ordered Si0.75Ge0.25O2 (Pmmm) was studied in HSE, where its computed smallest direct gap equals 6.282 eV. Within HSE, CoNi2Ru (I4/mmm) is found to have a density of states within about 0.4 eV of the Fermi level of 0.893 states/eV per atom and an energy of mixing from CoNi3 and CoRu3 in the P4/mmm structure of 430.7 meV/atom. Within GGA-PBEsol, Pt3Ti5 (P-4m2) is found to have a volume of 15.2 Å³/atom. B6V2W (P6/mmm) was studied in GGA-PBEsol, where its elastic constant C33 equals 494.1 GPa, its elastic constant C44 equals 205.3 GPa, its Poisson's ratio (Hill average) equals 0.220, its longitudinal speed of sound in a polycrystal equals 8.674 km/s, its transverse speed of sound in a polycrystal equals 5.200 km/s and its elastic Debye temperature equals 855.2 K. TaVO5 (P-1) was studied in PET-MAD-S 1.6 (machine-learned potential), where its volume equals 11.1 Å³/atom. As measured, TaVO5 (Pnma) has a volume of 16.19 Å³/atom (diffraction). Within HISS, AlGaNP (P3m1) is found to have a computed band gap of 0.56 eV. TiMo7 (P4/mmm) was studied in AM05, where its density of states within about 0.2 eV of the Fermi level equals 0.491 states/eV per atom. 4H-Cu (P63/mmc) was studied in r²SCAN (remark: doubtful: the k-mesh, or the interpolation on it, may be too coarse), where its thermal expansion coefficient across the c axis at 300 K equals 13.35 10⁻⁶/K and its thermal expansion coefficient along the c axis at 300 K equals 16.51 10⁻⁶/K. As measured, Cu (Fm-3m) has a linear thermal expansion coefficient of 17 10⁻⁶/K (annealed) and a linear thermal expansion coefficient of 17 10⁻⁶/K (mean value). Within PET-OMat-S (machine-learned potential), GaB2N2P (I-4m2) (-1.2% biaxial strain in the (001) plane) is found to have an energy relative to the unstrained cell of 3.276 meV/atom and a mean in-plane stress, positive in tension of -4.550 GPa. Within HSE12s, P3Ta2 (P-6m2) is found to have a density of states within about 0.2 eV of the Fermi level of 0.511 states/eV per atom. CuLiNaPS4 (I-4) was studied in HSE, where its volume equals 19.8 Å³/atom. Within r²SCAN, Mg2O7V2 (P-1) (biaxial ε_∥ = -3%, (010) plane) is found to have a lattice constant a of 4.782 Å, a lattice constant b of 5.503 Å, a lattice constant c of 10.27 Å, a density of 3.414 g/cm³, a mean distance to the nearest neighbour of 1.748 Å and a shortest distance from O to its first shell of neighbours of 1.627 Å. Experimentally, Mg2O7V2 (triclinic, P-1) has a = 4.93, b = 5.42, c = 10.679 Å (powder XRD, on the paper's own axes). Experimentally, unstrained Mg2O7V2 (triclinic, P-1) has a density of 3.1 g/cm³ (observed density). CsTlHfF6 (P312) was studied in r²SCAN (remark: without LO-TO splitting), where its top optical phonon equals 576 cm-1. Within GGA-PBEsol, Al2Hf2Mo3Ta (C2) is found to have an elastic Debye temperature of 302.2 K. Within HSE, ordered Sn0.125Ge0.625Si0.25 (Cmm2) (biaxial ε_∥ = +3%, (001) plane) is found to have a volume of 24.4 Å³/atom. AlAs5Ga2In2 (R3m) was studied in CAM-B3LYP+SOC, where its computed smallest direct gap equals 2.839 eV. Within HSE, N3Rb (R-3m) is found to have a computed band gap of 5.13 eV. Within r²SCAN, Cd4MgS3Te2 (R3m) is found to have a density of 4.766 g/cm³, a mean distance to the nearest neighbour of 2.610 Å, a lattice constant a of 4.328 Å, a lattice constant c of 53.17 Å and a mean distance from the Cd site to its 4 nearest neighbours of 2.638 Å. Within HSE, Mg3S2Se4Zn3 (Cm) is found to have a mean electron mass of 0.19 m_e. Within GGA-PBEsol, Al3P2As (I-4m2) is found to have a hole mass (harmonic mean over directions) of 0.306 m_e, a shear modulus (Hill average) of 43.55 GPa, a Young's modulus (Hill average) of 111.0 GPa, an elastic constant C11 of 149.0 GPa and an elastic constant C12 of 34.82 GPa. Fe2Ga2S5 (P-3m1) (uniaxial strain ∥ [11-20]: +1.2%) was studied in r²SCAN (remark: not the ground state; doubtful: the run may have ended in a false, metastable or unconverged electronic or spin state), where its density of states within about 0.2 eV of the Fermi level equals 0.600 states/eV per atom and its spin polarisation near the Fermi level equals -99.80 %. Zr2InN (P63/mmc) was studied in r²SCAN+rVV10, where its energy of formation equals -1.28 eV/atom. Within r²SCAN, CoCuRuTi (F-43m) is found to have a density of 8.750 g/cm³, a mean distance to the nearest neighbour of 2.558 Å, a lattice constant a of 5.906 Å and a mean distance from the Ru site to its 8 nearest neighbours of 2.558 Å. Within mBEEF, TiNb5In2 (I4/mmm) is found to have a volume of 18.3 Å³/atom. Within r²SCAN+SOC, CuHg2BS4 (I-4) is found to have a hole mass (harmonic mean over directions) of 0.313 m_e. MoCu4 (I4/m) was studied in vdW-DF2, where its density of states within about 0.2 eV of the Fermi level equals 1.011 states/eV per atom. Within r²SCAN, CrIrZr2 (Cmmm) is found to have a lattice constant a of 4.635 Å, a lattice constant b of 4.637 Å, a lattice constant c of 6.555 Å, a density of 10.06 g/cm³, a mean distance to the nearest neighbour of 2.837 Å and a mean distance from Ir to its 14 nearest neighbours of 3.028 Å. Within rVV10, BGa3P4 (R3m) (uniaxial strain ∥ [0001]: -1%) is found to have an energy relative to the unstrained cell of 1.143 meV/atom and a uniaxial stress, positive in tension of -1.911 GPa. Sr4SSe3 (Cmmm) was studied in HSE, where its computed smallest direct gap equals 3.159 eV. CuKNa4O2Se (P4/mmm) was studied in GW (G0W0 from r²SCAN), where its computed band gap equals 3.15 eV. STeTl (P1) was studied in r²SCAN (remark: doubtful), where its static permittivity equals 22.9. GaLiPbZn2 (I-4m2) was studied in r²SCAN+SOC, where its energy of formation equals 0.06 eV/atom.